Calculated properties

Formula & Symmetry & System & Method & Remark & Result & measured \\
\hline
ordered WS$_{0.75}$Se$_{1.25}$ & P3m1 & -1.5% biaxial strain in the (0001) plane & PBE+D3(BJ) & - & energy relative to the unstrained structure 7.410 meV/atom; ⟨σ$_{∥}$⟩ (tension positive) -4.128 GPa & - \\
sodium bismuth fluoride & R$\bar{3}$m & - & DFT (PBE) & doubtful & electron band mass 1.31 m_e & - \\
Mn & I4/mmm & at 6 GPa & DFT (PBEsol) & - & mass per unit volume 8.980 g/cc; average nearest-neighbor distance 2.431 angstrom; shortest Mn–X distance (X any atom) 2.431 angstrom & Mn (α, body-centered cubic, I-43m) at ambient pressure: density = 7.44 g/cm³ \\
Co$_{2}$ZrSnH$_{6}$ & Amm2 & spins ferromagnetic & DFT (PBE) & - & net magnetization 0.1 μB per atom & - \\
niobium phosphide & I4$_{1}$md & -4.5% biaxial strain in the (100) plane, other dimensions held & PET-MAD-S 1.6+D3(BJ) (machine-learned potential) & - & wavenumber of the lowest-lying optical phonon at the Brillouin zone centre (negative if imaginary) 201.2 cm^-1 & - \\
Ti$_{2}$CN & Pmm2 & - & DFT (PBE) & - & average DOS within approximately ±0.2 eV of the Fermi level 0.756 states/eV per atom; Fermi velocity averaged over the Fermi surface 2.273 10⁵ m/s & - \\
AgAuSn & I4/mmm & +3% uniaxial strain along [110] & MACE-MPA-0 (machine-learned potential) & - & energy relative to the unstrained structure 3.282 meV/atom; uniaxial stress (+ tensile, − compressive) 1.574 GPa & - \\
K$_{2}$VNbO$_{6}$ & P4/mmm & at 10 GPa & DFT (PBEsol) & - & volume 11 Å^3/atom & - \\
ordered ZnSe$_{0.6}$Te$_{0.4}$ & Imm2 & -1% uniaxial strain along [001] & DFT (r2SCAN) & - & maximum first-shell Zn–neighbour separation r$_{max}$ 2.635 angstrom; mean transverse normal strain 0.358 % & - \\
Ti$_{2}$TaCo$_{6}$Al$_{3}$ & Pmm2 & +1% biaxial strain in the (001) plane & DFT (PBEsol) & - & net magnetization 0.0 μB per atom & - \\
CoPdNi & P3m1 & -1.5% biaxial strain in the (11-20) plane & EAM (force field) & - & volume 12 Å^3/atom & - \\
Ta2CN & C2/m & - & DFT-LDA & - & heat of formation -1.2 eV per atom & - \\
B$_{2}$AlN$_{3}$ & P3m1 & - & DFT (PBEsol) & - & calculated minimum vertical band gap 4.084 eV & - \\
tetragonal silicon disulfide & I$\bar{4}$2d & - & DFT (PBEsol) & without LO-TO splitting & highest optical phonon frequency at Γ 541 cm^-1 & SiS2 (bulk chain structure of edge-sharing tetrahedra, Ibam): highest zone-centre phonon = 630 cm⁻¹ (Raman) \\
ordered SrGa$_{1.5}$Al$_{2.5}$ & P2 & at 1 GPa & DFT (PBEsol) & - & volume 21 Å^3/atom & - \\
wurtzite ZnS & P63mc & +2% biaxial strain in the (0001) plane, other dimensions held & HSE06@PBE & - & calculated minimum vertical band gap 3.030 eV & unstrained ZnS (2H, P63mc): band gap = 3.91 eV (2 K, gap at Gamma) \\
ordered Hf$_{0.75}$Zr$_{0.25}$O$_{2}$ & C2/m & -3% biaxial strain in the (001) plane & r2SCANh & - & calculated minimum vertical band gap 5.385 eV & - \\
In$_{6}$SbAs$_{2}$P$_{3}$ & P31m & +1% biaxial strain in the (0001) plane & DFT (PBE) & - & (0001) out-of-plane strain -0.499 % & - \\
ScAlO3 & Cm & +1.5% biaxial strain in the (100) plane & DFT (PBEsol) & - & maximum first-shell Al–neighbour separation r$_{max}$ 2.155 angstrom; (100) out-of-plane strain -1.867 % & - \\
TaW2Mo & P2/m & - & EAM (force field) & - & bulk modulus 265 GPa & - \\
Pt$_{2}$AgCu$_{3}$ & Pm & - & MACE-MPA-0 (machine-learned potential) & - & wavenumber of the lowest-lying optical phonon at the Brillouin zone centre (negative if imaginary) 61.47 cm^-1 & - \\
TaNb2N3 & Immm & at 6 GPa & DFT (r2SCAN) & - & volume 11 Å^3/atom & - \\
InGa$_{2}$B$_{2}$N$_{5}$ & I$\bar{4}$m2 & - & LAK & - & harmonic mean of the directional hole effective masses 0.510 m_e & - \\
Nb3Sb & Pm-3n & +2% uniaxial strain along [110], other dimensions held & RPBE & doubtful & average DOS within approximately ±0.2 eV of the Fermi level 0.487 states/eV per atom & - \\
B2 PtHf & Pm-3m & - & DFT (PBEsol) & - & mass per unit volume 17.34 g/cc; average nearest-neighbor distance 2.853 angstrom; cell parameter a 3.295 angstrom; avg. NN distance at the Hf site (10 neighbors) 2.942 angstrom & a = 3.362 Å (CsCl type) \\
boron nitride & - & two-dimensional (2D) nanosheet, +1.6% biaxial strain in its plane & PET-OMat-S+D3(BJ) (machine-learned potential) & without LO-TO splitting & highest optical phonon frequency at Γ 1264 cm^-1 & - \\
L10 NiFe & P4/mmm & - & DFT (PBEsol) & - & net magnetization 1.6 μB per atom & Fe0.5Ni0.5 (alloy, Fm-3m): saturation moment per atom = 1.56 μB (single crystal, 300 K, disordered, volume magnetization) \\
Li$_{2}$AgHF$_{2}$ & P$\bar{3}$m1 & -2.25% biaxial strain in the (0001) plane & DFT (PBEsol) & - & cell parameter a 2.844 angstrom; c-axis length 8.250 angstrom; mass per unit volume 4.619 g/cc; average nearest-neighbor distance 2.061 angstrom; shortest center-to-vertex distance in the H coordination polyhedron 2.030 angstrom; maximum first-shell H–neighbour separation r$_{max}$ 2.030 angstrom & - \\
GaBAsSb & R3m & at 5 GPa & DFT-LDA & - & volume 18 Å^3/atom & - \\
Ga$_{2}$B$_{2}$N$_{3}$As & Pmm2 & - & GLLB-SC & doubtful & electron band mass 0.40 m_e & - \\
Bi$_{3}$In$_{2}$GaSe$_{6}$Te$_{3}$ & - & two-dimensional (2D) nanosheet & hybrid DFT (HSE06) & doubtful & conduction band minimum below the vacuum level 4.1 eV & - \\
NaCl-type sodium iodide & - & - & DFT (PBE) & - & calculated minimum vertical band gap 3.565 eV & optical gap = 5.6 eV (lowest absorption peak) \\